Crystal & Symmetry & System & experimental value & Method & Remark & Result \\
\hline
InS & Pnnm & +3.6% biaxial strain parallel to (100) & - & MACE-MPA-0 (machine-learned potential) & doubtful: it relaxed to a cell whose proportions differ from the given one's by over 8% & lowest optical phonon at the zone centre (negative if imaginary) 45.40 cm⁻¹ \\
WRuN2 & P6_3/mmc & - & - & DFT (PBEsol) & - & density 13.15 g/cm³; mean distance to the nearest neighbour 2.135 Å; lattice constant a 2.862 Å; lattice constant c 11.14 Å; mean distance from the W site to its 6 nearest neighbours 2.108 Å \\
NaAgIBr & R3m & - & - & DFT (PBEsol) & - & mean electron effective mass 0.23 m_e \\
ordered In0.1Ga0.1Al0.8As & Cm & -2% biaxial strain parallel to (100) & - & DFT (PBE) & - & mean electron effective mass 0.34 m_e \\
CoIn3 & P4_2/mnm & - & volume = 20.70 Å³/atom (diffraction) & DFT (PBEsol) & - & volume 20.3 Å³/atom \\
Hf2TiS6 & C2/m & -1% biaxial strain parallel to (001) & - & r2SCAN+D3(BJ) & - & hole mass (harmonic mean over directions) 0.325 m_e; energy relative to the unstrained cell 2.691 meV/atom; mean in-plane stress, positive in tension -1.898 GPa \\
gamma′-Fe4C & - & ferromagnetic & - & revPBE & - & theoretical band gap 0.00 eV \\
ordered GeSe0.75Te0.25 & Pm & -2.4% biaxial strain parallel to (001) & - & r2SCAN+rVV10 & - & lattice constant a 4.473 Å; lattice constant b 3.798 Å; lattice constant c 11.33 Å; density 5.650 g/cm³; mean distance to the nearest neighbour 2.566 Å; shortest distance from Te to its first shell of neighbours 2.697 Å \\
ordered In0.5Ga0.5S & P-6m2 & +0.75% biaxial strain parallel to (0001) & - & PBE+D3(BJ) & - & volume 24.1 Å³/atom \\
InGaAs2 & P3m1 & +0.75% biaxial strain in the (11-20) plane & - & r2SCAN meta-GGA & without LO-TO splitting & highest zone-center phonon frequency 242 cm-1 \\
BiTeCl & - & two-dimensional structure, ε = +1.6% along the shortest lattice translation, zero transverse strain & - & SevenNet-0 (machine-learned potential) & - & lowest optical phonon at the zone centre (negative if imaginary) 53.89 cm⁻¹ \\
Ba3Zr2SnO9 & P-3m1 & - & - & SevenNet-l3i5 (machine-learned potential) & without LO-TO splitting & highest zone-center phonon frequency 761 cm-1 \\
ordered Hf0.25Zr0.5Ti0.25Se2 & Amm2 & - & - & HSEsol & - & theoretical band gap 0.99 eV \\
Al3P2As & P3m1 & +1% uniaxial strain along [0001] & - & DFT (PBEsol) & - & energy relative to the unstrained cell 0.932 meV/atom; uniaxial stress, positive in tension 1.456 GPa \\
ReMn2O6 & P4_2/mnm & - & - & r2SCAN meta-GGA & - & net magnetic moment 1.00 μB/atom \\
TaNbCN & P-6 & under uniaxial strain of -1% in the [0001] direction & - & PET-OMat-S (machine-learned potential) & - & volume 11.9 Å³/atom \\